Simulation summary

BAl3As4 in P-43m
functional: GGA-PBEsol
energy per atom referenced to the Amm2 atomic arrangement: -25.41 meV/atom

ordered Ge0.5Si0.5O2 in Cmmm, +1.5% [100] uniaxial strain, lateral dimensions fixed
functional: GGA-PBE
remark: without LO-TO splitting
ω_max(Γ): 832 cm⁻¹

intermetallic IrCoAl2 in P4/mmm
functional: SevenNet-l3i5 (machine-learned potential)
volume: 12.5 Å^3/atom

titanium hydride Ti4H5 in P-42m, (001) in-plane biaxial strain of +1.5%
functional: GGA-PBE
DOS within ~0.2 eV of EF: 0.586 states/eV per atom
E_strained − E_unstrained: 1.507 meV/atom
average in-plane normal stress (+ tensile, − compressive): 2.004 GPa

B1 scandium monoselenide
functional: GGA-PBEsol
volume: 19.8 Å^3/atom
experiment: volume 20.09 Å³/atom (diffraction)

LuLaTe6, sheet, +2.4% biaxial strain in its plane
functional: GGA-PBEsol
remark: doubtful
DOS within ~0.2 eV of EF: 0.309 states/eV per atom

MgSnCSe in R3m, -2.4% [11-20] uniaxial strain, lateral dimensions fixed
functional: GGA-PBEsol
remark: without LO-TO splitting
ω_max(Γ): 638 cm⁻¹

barium bismuth tantalum oxide Ba2BiTaO6 in P4/mmm
functional: AM05
DOS within ~0.2 eV of EF: 0.091 states/eV per atom

CuGa5Se8 in P-42m, -3.6% uniaxial strain along [110], other dimensions held
functional: PET-MAD-S 1.6 (machine-learned potential)
E_strained − E_unstrained: 9.955 meV/atom
σ_uniaxial (tensile > 0): -3.824 GPa

indium mercury oxide InHgO in Cmme
functional: GGA-PBE
density ρ: 7.754 g cm⁻³
mean distance to the closest neighbouring atom: 2.261 Å
cell parameter a: 6.392 Å
b-axis lattice constant: 6.828 Å
length of lattice vector c: 6.504 Å
⟨dNN⟩ (Hg site, 2-fold coordination): 2.099 Å

CsCl-type PdCu
functional: GGA-PBEsol
remark: doubtful
DOS within ~0.2 eV of EF: 0.715 states/eV per atom

wurtzite aluminium phosphide
functional: HSE06@PBE
calculated energy gap: 2.68 eV
experiment: AlP (F-43m): band gap 2.52 eV (0 K, indirect)

lead tin mercury sulfide Pb2SnHg2S5 in R3m
functional: GGA-PBEsol
formation energy per atom: -0.32 eV per atom

hafnium zirconium tungsten carbide Hf2Zr2WC5 in R-3m, (0001) in-plane biaxial strain of -0.5%
functional: GGA-PBE
DOS within ~0.2 eV of EF: 0.218 states/eV per atom

TaVO5 in Cmmm
functional: r²SCAN
formation energy per atom: -2.52 eV per atom

intermetallic MoSn2 in P6222
functional: GGA-PBE
formation energy per atom: 0.19 eV per atom

zinc-blende Si0.5Sn0.5, at 2 gigapascals
functional: GGA-PBEsol
calculated energy gap: 0.49 eV

Hf3Si3N8 in P-6
functional: PET-MAD-S 1.6+D3(BJ) (machine-learned potential)
formation energy per atom: -1.39 eV per atom

BiCuSeO in P4/nmm, (110) in-plane biaxial strain of -3%
functional: vdW-DF
E_strained − E_unstrained: 12.96 meV/atom
average in-plane normal stress (+ tensile, − compressive): -3.738 GPa

Zr4CN3 in Pm-3m, at 7.5 GPa
functional: PET-OMat-S (machine-learned potential)
volume: 12.0 Å^3/atom

AlBO3 in R-3c, on the lattice of GaBO3
functional: GGA-PBE
lowest zone-centre optic mode frequency (negative when imaginary): 257.1 cm⁻¹
average ε∞: 3.258
isotropically averaged refractive index n(λ → ∞): 1.805
refractive index difference ne − no: -0.095

LiFeAs2O7 in C2, on the lattice of LiScAs2O7
functional: GGA-PBEsol
mean distance to the closest neighbouring atom: 1.777 Å
⟨dNN⟩ (Fe site, 6-fold coordination): 2.042 Å

cesium gallium rhenium oxide CsGaRe2O6 in P4/mmm, under +3.38% shear between [100] and [001]
functional: GGA-PBEsol
remark: doubtful: the run may have ended in a false, metastable or unconverged electronic or spin state
degree of spin polarisation around EF: -8.32 %
largest atomic spin magnetic moment: 0.030 μ_B

intermetallic YFe3 in R-3m
functional: GGA-PBEsol
DOS within ~0.4 eV of EF: 1.036 states/eV per atom
degree of spin polarisation around EF: -14.81 %
largest atomic spin magnetic moment: 2.203 μ_B
experiment: ordered moment 1.77 μB (polycrystal, for Fe, 2 K, mean over Fe sites)

Cs2Sn2Cl3Br3 in Pmmm
functional: PET-OMat-S (machine-learned potential)
volume: 38.5 Å^3/atom

HfTeSe in P-3m1, +2.25% shear strain between [1-100] and [11-20]
functional: GGA-PBE
calculated energy gap: 0.00 eV

intermetallic Au3La in P4/mmm
functional: GGA-PBE
DOS within ~0.2 eV of EF: 0.444 states/eV per atom
average band velocity magnitude at EF: 6.488 10⁵ m/s
isotropic shear modulus μ (Hill approximation): 12.41 GPa
Young's modulus (Voigt–Reuss–Hill average): 35.37 GPa
second-order elastic constant C11: 100.4 GPa
second-order elastic constant C12: 67.07 GPa

cadmium tin diphosphide in P3m1, +1.5% [11-20] uniaxial strain, lateral dimensions fixed
functional: PBE+D3(BJ)
DOS within ~0.2 eV of EF: 0.139 states/eV per atom

CdBrI, freestanding sheet
functional: WC
remark: doubtful
ionization potential (IP): 6.42 eV

intermetallic RhCo2 in P-6m2, uniaxial strain ∥ [0001]: -1%
functional: GGA-PBE
remark: doubtful
E_strained − E_unstrained: 1.452 meV/atom

In2PI in P-6m2, at 1 gigapascals
functional: rev-vdW-DF2
volume: 35.4 Å^3/atom

orthorhombic tridymite (silicon dioxide) in C2221
functional: HSE06@PBE
calculated energy gap: 7.34 eV
experiment: SiO2 (phase not stated): band gap 9.0 eV (300 K)